| Compound | Space group | System | Functional | Result | observed |
|---|---|---|---|---|---|
| Ni4 Pd1 Ti1 | F4̄3m, no. 216 | -2.4% uniaxial strain along [001] | WC | electronic density of states near the Fermi level (within about 0.2 eV) 1.067 states/eV per atom | - |
| Cu1 Ge1 Zr1 | P4/nmm, no. 129 | - | N12 | formation energy from the elements -0.73 eV per atom | - |
| NaPrRuH6 | F-43m | - | HSEsol | maximum spin magnetic moment on a single atom 1.906 μ_B | - |
| Ca1 Pb2 Te3 | P3̄m1, no. 164 | - | r²SCAN | bulk modulus K 41 GPa | - |
| Au4 In3 Sb1 | Cmmm, no. 65 | - | SCAN+rVV10 | electronic density of states near the Fermi level (within about 0.2 eV) 0.385 states/eV per atom | - |
| Nb1 Ni2 Si3 | R3m, no. 160 | - | PBEsol | volume 13.9 A^3/atom | - |
| Ba1 Mn1 Sb2 | P4/nmm, no. 129 | - | LAK | maximum spin magnetic moment on a single atom 4.180 μ_B | Ba1 Mn1 Sb2 (I4/mmm): ordered moment 3.95 μB (for Mn, at 4 K, by neutron diffraction, on a single crystal) |
| NaMg5 | P6/mmm | on the lattice of SrMg5 | PBEsol | mean nearest-neighbor separation 3.148 Å; mean distance between the sodium site and the 18 closest atoms 3.827 Å | - |